Calculations on MgCdS₂ [R3m] (+3% biaxial strain in the (10-10) plane) with HSE06@PBE yield a calculated bandgap energy of 2.62 eV.
With PET-MAD-S 1.6+D3(BJ) (machine-learned potential), we obtain for Sb₂Se₃ [Pnma] (-1.5% biaxial strain in the (100) plane) an energy relative to the unstrained structure of 2.397 meV/atom and an average in-plane stress (σxx + σyy)/2 (tensile > 0) of -0.916 GPa.
With DFT (PBE), we obtain for Au [Fm-3m] an atomic volume of 18.2 Å3/atom. Experiment gives it a volume of 16.96 Å³/atom (diffraction).
With Stillinger-Weber (force field), we obtain for CdZn₃S₂Te₂ [P-4m2] an atomic volume of 25.1 Å3/atom.
Calculations on WSeTe [P-3m1] with r²SCAN+D3(BJ) yield a softest optical mode frequency at q = 0 (negative if unstable) of 22.19 1/cm.
Calculations on CoNiSi₂ [P2₁] (-3% uniaxial strain along [100]) with DFT (PBEsol) yield an electronic density of states near the Fermi level (within about 0.2 eV) of 0.389 states/eV per atom, an energy relative to the unstrained structure of 8.203 meV/atom and a uniaxial stress (tension positive) of -8.373 GPa.
Calculations on Ni₂Al₅ [R-3m] (-0.8% biaxial strain in the (0001) plane) with PET-OMat-S (machine-learned potential) yield an energy relative to the unstrained structure of 1.249 meV/atom and an average in-plane stress (σxx + σyy)/2 (tensile > 0) of -1.753 GPa.
Calculations on ThPd₂H₂ [P6/mmm] with MS2 yield an electronic density of states near the Fermi level (within about 0.2 eV) of 0.429 states/eV per atom.
With DFT-LDA, we obtain for RuCoNi2Si8 [P2/m] a softest optical mode frequency at q = 0 (negative if unstable) of 81.44 1/cm.
With DFT (PBEsol), we obtain for cubic SrMnO₃ (on the lattice of SrVO3) (remark: doubtful) an electronic density of states near the Fermi level (within about 0.2 eV) of 0.303 states/eV per atom and an electron spin polarization in an energy window around EF of 95.86 %.
Calculations on YO [F-43m] (+1% biaxial strain in the (110) plane) with SCAN yield an electronic density of states near the Fermi level (within about 0.2 eV) of 0.753 states/eV per atom and an average Fermi velocity of 3.948 10⁵ m/s.
With DFT (PBEsol), we obtain for WIr2Al [Fm-3m] an enthalpy of formation of -0.10 eV/atom.
Calculations on Li₃La [P4/mmm] with r2SCAN meta-GGA (remark: doubtful) yield a mean NN distance of 3.213 angstrom, an a-axis length of 4.544 angstrom and a minimum distance from La to any other atom of 3.213 angstrom.
Calculations on GaAl₂Sb₃ [Imm2] with mBJ yield a calculated bandgap energy of 1.36 eV.
With DFT (PBE), we obtain for Cr₄TiVC₄ [C2/m] (on the lattice of Cr4HfVC4) a mean NN distance of 2.000 angstrom and an average of the 6 shortest interatomic distances from the Ti site of 2.166 angstrom.
Calculations on ZrOSe [F-43m] with MACE-MPA-0 (machine-learned potential) yield a softest optical mode frequency at q = 0 (negative if unstable) of -205.2 1/cm.
With PET-OMat-S (machine-learned potential), we obtain for PdFePt₂Ni₄ [Pmmm] an atomic volume of 12.8 Å3/atom.
With rSCAN, we obtain for NbMoGe₂Si₂ [F222] a calculated bandgap energy of 0.00 eV.
Calculations on A15 Nb3Sn [Pm-3n] with PW91 yield an electronic density of states near the Fermi level (within about 0.2 eV) of 1.447 states/eV per atom.
With DFT (PBEsol), we obtain for Nb₂MoN₃ [P-6m2] (-1.5% uniaxial strain along [1-100]) an electronic density of states near the Fermi level (within about 0.4 eV) of 0.355 states/eV per atom, an energy relative to the unstrained structure of 3.728 meV/atom and a uniaxial stress (tension positive) of -7.663 GPa.
Calculations on Ti2Ni2GeSi3 [Pm] (-1% uniaxial strain along [100]) with MACE-MPA-0 (machine-learned potential) yield an atomic volume of 13.9 Å3/atom.
With SevenNet-0 (machine-learned potential), we obtain for TiIn [P4/mmm] (-0.75% uniaxial strain along [100]) an energy relative to the unstrained structure of 0.069 meV/atom and a uniaxial stress (tension positive) of -0.150 GPa.
With DFT (PBE), we obtain for HfZr₂TaSi₄ [Pmm2] an electronic density of states near the Fermi level (within about 0.2 eV) of 0.469 states/eV per atom.
With DFT (PBEsol), we obtain for PbSnO₃ [P4mm] an atomic volume of 13.7 Å3/atom. When PbSnO3 (Fd-3m) is measured, the volume is 15.39 Å³/atom (diffraction).
Calculations on MgF2 [Pbcn] with revPBE+D3 yield a Debye temperature ΘD from the average sound velocity of 557.1 K. Measurements on MgF2 (rutile, P42/mnm) find a Debye temperature of 602 K (from elastic constants).
With MS2, we obtain for NbTaCSi [P4/mmm] (remark: doubtful: it includes the strain energy of another functional's geometry) an enthalpy of formation of 0.17 eV/atom.
Calculations on InAgO [P4/mmm] with RPBE yield an enthalpy of formation of -0.23 eV/atom.
Calculations on Li₄GeCO₆ [C2] with MACE-MPA-0 (machine-learned potential) yield an atomic volume of 10.5 Å3/atom.
Calculations on β′-ZnAg [Pm-3m] with DFT (PBEsol) yield an elastic modulus C44 of 66.69 GPa and a Poisson's ratio (Voigt–Reuss–Hill average) of 0.391. In the lab, ZnAg (Pm-3m) shows a C44 of 54.8 GPa (ultrasonic pulse-echo data of Matsuo 1980).
Calculations on YSc2AlN4 [I4/mmm] with DFT (PBE) (remark: doubtful: it includes the strain energy of another functional's geometry) yield an enthalpy of formation of -1.52 eV/atom.
Calculations on FeSi-type OsSi [P213] with DFT (PBE) yield an atomic volume of 13.8 Å3/atom. When it is measured, the volume is 13.22 Å³/atom (diffraction).
Calculations on CoPt2NiSi4 [Pm] (+2% uniaxial strain along [001]) with DFT (PBEsol) yield a maximum distance from Pt to its first-shell neighbors of 2.841 angstrom and a mean ε_trans of -0.628 %.